TiO2-II in No. 60, -3% strain along [010], no Poisson relaxation / HSE / calculated Eg 4.17 eV [measured: TiO2 (Pbcn): band gap = 3.18 eV (powder, nanostructure, valence-loss EELS and UV-VIS diffuse reflectance)]
rock-salt HfN in Fm-3m / rev-vdW-DF2 / average volume per atom 11.5 A^3/atom [measured: volume = 11.53 Å³/atom (diffraction)]
Zr2AuCuSi4 in No. 115 / PET-MAD-S 1.6 (machine-learned potential) / bulk modulus B 122 GPa
Y2ScInN4 in No. 12, uniaxial strain ∥ [001]: -1.2% / r2SCAN0 / calculated min. direct gap 3.377 eV
In4Ga2As3Sb3 in No. 38 / r2SCAN+D3(BJ) / density of electronic states g(E) within roughly 0.4 eV on either side of the Fermi level 0.272 states/eV per atom
ScB3O6 in No. 5 / GGA-PBE / mass per unit volume 2.417 g/cm3 / average nearest-neighbor distance 1.445 Å / a 6.101 Å / cell length b 5.984 Å / β angle of the conventional unit cell 92.80 deg / average of the 6 shortest interatomic distances from the Sc site 2.179 Å
AlB3P4 in P-43m, +1.5% uniaxial strain along [111] / GGA-PBEsol / average volume per atom 13.8 A^3/atom
α-MgCl2 in No. 166 / LDA / average volume per atom 20.9 A^3/atom [measured: volume = 21.88 Å³/atom (diffraction)]
InGaAsSb in No. 25 / PBE+D3(BJ) / average volume per atom 28.6 A^3/atom
AgHgBiS3 in No. 9 / PET-OMAD-S (machine-learned potential) / average volume per atom 22.5 A^3/atom
VTiSi2 in No. 65 / vdW-DF-cx / density of electronic states g(E) within roughly 0.2 eV on either side of the Fermi level 0.641 states/eV per atom
TiTaAl2 in No. 65 / GGA-PBE / density of electronic states g(E) within roughly 0.2 eV on either side of the Fermi level 0.608 states/eV per atom / Fermi velocity averaged over the Fermi surface 4.456 10⁵ m/s
AuCu3Sn4 in C2/m / r²SCAN (remark: doubtful: it includes the strain energy of another functional's geometry) / ΔHf -0.04 eV atom⁻¹
Pb2SSe in No. 166 / GGA-PBE / average volume per atom 28.4 A^3/atom
Zr2BiAs3S12 in No. 6 / GGA-PBE / calculated Eg 0.82 eV
BaMnS3 in No. 194, non-spin-polarized / GGA-PBE (remark: doubtful) / energy relative to the FM-initialized state 814.6 meV per Mn atom
HfSi3C2Ge2 in No. 156 / r²SCAN (remark: doubtful: it includes the strain energy of another functional's geometry) / ΔHf 0.12 eV atom⁻¹
Pb4C3Ge in No. 38, under biaxial strain of -1% in the (010) plane / r²SCAN / calculated Eg 0.00 eV
CuSe in No. 129, +1.6% strain along [110], no Poisson relaxation / PBE+D3(BJ) / calculated Eg 0.00 eV
InAlSe2Te in No. 8, uniaxial strain ∥ [100]: +0.75% / PBE+D3(BJ) / a 6.878 Å / cell length b 3.867 Å / lattice parameter c 9.612 Å / mass per unit volume 5.551 g/cm3 / average nearest-neighbor distance 2.621 Å / minimum distance from Te to its nearest neighbors 2.815 Å
RhRu2Ag in No. 156 / SCAN / density of electronic states g(E) within roughly 0.2 eV on either side of the Fermi level 0.996 states/eV per atom / Fermi velocity averaged over the Fermi surface 3.788 10⁵ m/s
Co4NiSi10 in No. 12, uniaxial strain ∥ [001]: +0.8% / GFN1-xTB (tight binding) / average volume per atom 13.9 A^3/atom
lithium niobate-type MgTiO3 / MACE-MPA-0 (machine-learned potential) / ΔHf -3.09 eV atom⁻¹ [measured: MgTiO3 (geikielite, R-3): formation enthalpy = -375.8 kcal/mol]
Hg5S3Se2 in No. 160 / MACE-MPA-0 (machine-learned potential) (remark: without LO-TO splitting) / highest-frequency Γ mode without LO–TO splitting 249 cm⁻¹